{"compound": "monoclinic As6SbSn5", "space_group": "Cm, No. 8", "system": "under biaxial strain of -0.5% in the (100) plane", "method": "DFT-PBE", "density of states within about 0.4 eV of the Fermi level [states/eV per atom]": 0.396, "energy relative to the unstrained cell [meV/atom]": 0.266, "mean in-plane stress, positive in tension [GPa]": -0.309}
{"compound": "δ2-molybdenum mononitride", "system": "under biaxial strain of -1.5% in the (11-20) plane", "experiment": "unstrained MoN (P63mc): volume = 10.01 Å³/atom (diffraction)", "method": "DFT-PBE", "volume [Å³/atom]": 9.9}
{"compound": "trigonal C6GeSi5", "space_group": "P3m1, No. 156", "method": "HSE06@PBE", "computed band gap [eV]": 2.65}
{"compound": "monoclinic chromium(II) fluoride", "space_group": "P21/c, No. 14", "method": "PBE+D3(BJ)", "remark": "without LO-TO splitting", "top optical phonon [cm-1]": 484}
{"compound": "tetragonal GaInTe2", "space_group": "P4/mmm, No. 123", "method": "MACE-MPA-0 (machine-learned potential)", "lowest optical phonon at the zone centre (negative if imaginary) [cm⁻¹]": 25.92}
{"compound": "hexagonal CoGe2Mn2Ni", "space_group": "P-6m2, No. 187", "method": "MACE-MPA-0 (machine-learned potential)", "remark": "without LO-TO splitting", "top optical phonon [cm-1]": 272}
{"compound": "orthorhombic CdTe2Zn", "space_group": "Pmn21, No. 31", "method": "DFT-r2SCAN", "volume [Å³/atom]": 31.8}
{"compound": "rutile VO2", "space_group": "P42/mnm", "experiment": "a = 4.556, c = 2.86 Å (cell with a = b), density = 4.65 g/cm³ (C4 (rutile type))", "method": "DFT-PBE", "lattice constant a [Å]": 4.586, "lattice constant c [Å]": 2.840, "density [g/cm³]": 4.612, "mean distance to the nearest neighbour [Å]": 1.923, "shortest distance from O to its first shell of neighbours [Å]": 1.923, "longest distance from O to its first shell of neighbours [Å]": 1.946}
{"compound": "trigonal C2SiTi", "space_group": "P3m1, No. 156", "method": "RPBE", "remark": "doubtful", "mean electron mass [m_e]": 0.32}
{"compound": "orthorhombic zirconium germanate", "space_group": "Pmn21, No. 31", "experiment": "ZrGeO4 (I41/a): highest zone-centre phonon = 802 cm⁻¹ (powder, Raman spectroscopy)", "method": "CHGNet 0.3.0 (machine-learned potential)", "remark": "without LO-TO splitting", "top optical phonon [cm-1]": 751}
{"compound": "PtNi3Si4", "space_group": "R3", "system": "-1.5% biaxial strain in the (0001) plane", "method": "DFT-PBE", "density of states within about 0.2 eV of the Fermi level [states/eV per atom]": 0.400, "energy relative to the unstrained cell [meV/atom]": 3.417, "mean in-plane stress, positive in tension [GPa]": -2.974}
{"compound": "orthorhombic HfNbO8Ti2", "space_group": "Cmm2, No. 35", "method": "DFT-PBE", "density of states within about 0.4 eV of the Fermi level [states/eV per atom]": 0.341, "spin polarisation near the Fermi level [%]": 42.75, "largest spin moment on one atom [μB]": 0.268}
{"compound": "rhombohedral lanthanum aluminate", "system": "+1.6% equibiaxial strain in (0001), other strain components zero", "method": "optB88-vdW", "remark": "doubtful", "hole mass (harmonic mean over directions) [m_e]": 1.671}
{"compound": "monoclinic Ni2PtSi4Zr", "space_group": "Pm, No. 6", "method": "DFT-PBEsol", "energy of formation [eV/atom]": -0.55}
{"compound": "orthorhombic AsIn8P7", "space_group": "Fmm2, No. 42", "method": "LAK", "remark": "doubtful: it includes the strain energy of another functional's geometry", "energy of formation [eV/atom]": -0.45}
{"compound": "Ga2Al2N3P", "space_group": "Cm", "system": "+2.4% uniaxial strain along [010]", "method": "MACE-MPA-0 (machine-learned potential)", "volume [Å³/atom]": 13.6}
{"compound": "rhombohedral C8Ta5Zr3", "space_group": "R-3m, No. 166", "system": "uniaxial strain ∥ [0001]: +0.8%", "method": "DFT-PBEsol", "mean transverse strain [%]": -0.203}
{"compound": "defect chalcopyrite cadmium gallium selenide", "space_group": "I-4, No. 82", "system": "under biaxial strain of +1% in the (110) plane", "experiment": "unstrained CdGa2Se4 (I-4): volume = 25.28 Å³/atom (diffraction)", "method": "DFT-r2SCAN", "volume [Å³/atom]": 26.5}
{"compound": "Ga3Al3NAs5", "space_group": "Pmm2", "method": "GFN1-xTB (tight binding)", "remark": "without LO-TO splitting", "top optical phonon [cm-1]": 381}
{"compound": "rhombohedral MoS4W", "space_group": "R3m, No. 160", "system": "+2.4% equibiaxial strain in (0001), other strain components zero", "method": "GFN1-xTB (tight binding)", "remark": "doubtful: it relaxed to a cell whose proportions differ from the given one's by over 8%", "hole mass (harmonic mean over directions) [m_e]": 0.631, "energy relative to the unstrained cell [meV/atom]": 12.88, "mean in-plane stress, positive in tension [GPa]": 4.825}
{"compound": "monoclinic AlInN6Sc4", "space_group": "C2/m, No. 12", "system": "uniaxial strain ∥ [001]: -1%", "method": "PBE0", "computed smallest direct gap [eV]": 2.786}
{"compound": "tetragonal PZT 50/50", "space_group": "P4mm, No. 99", "system": "uniaxial strain ∥ [110]: -0.5%", "method": "DFT-PBEsol", "computed band gap [eV]": 2.28}
{"compound": "tetragonal HgMg2SeTe2", "space_group": "I-4m2, No. 119", "method": "DFT-PBEsol", "elastic Debye temperature [K]": 170.3}
{"compound": "cubic SrTiO3", "space_group": "Pm-3m", "system": "+1% biaxial strain in the (001) plane", "method": "PET-OMat-S (machine-learned potential)", "energy relative to the unstrained cell [meV/atom]": 2.588, "mean in-plane stress, positive in tension [GPa]": 3.303}
{"compound": "CaHCl", "space_group": "P4/nmm", "method": "DFT-PBE", "static permittivity": 8.4}
{"compound": "Ta3VSe10", "space_group": "Cm", "system": "-1% biaxial strain in the (001) plane", "method": "DFT-PBEsol", "lattice constant a [Å]": 12.17, "lattice constant b [Å]": 6.522, "lattice constant c [Å]": 11.02, "density [g/cm³]": 5.881, "mean distance to the nearest neighbour [Å]": 2.393, "shortest distance from Se to its first shell of neighbours [Å]": 2.312}
{"compound": "YScO3", "space_group": "R3c", "method": "DFT (LDA)", "computed smallest direct gap [eV]": 4.543}
{"compound": "tetragonal Ag2AsKO4", "space_group": "I-42m, No. 121", "method": "revPBE", "computed band gap [eV]": 0.34}
{"compound": "Be12Mn", "space_group": "I4/mmm", "method": "PET-OMat-S (machine-learned potential)", "volume [Å³/atom]": 8.1}
{"compound": "MoSTe", "space_group": "R3m", "system": "-3% biaxial strain in the (0001) plane", "method": "DFT (LDA)", "energy relative to the unstrained cell [meV/atom]": 27.37, "mean in-plane stress, positive in tension [GPa]": -7.470}
{"compound": "AlSc3O6", "space_group": "Cm", "method": "DFT-PBE", "mean distance from the Al site to its 6 nearest neighbours [Å]": 2.024}
{"compound": "rhombohedral Al2GaLuO6", "space_group": "R3, No. 146", "method": "DFT-PBE", "volume [Å³/atom]": 10.3}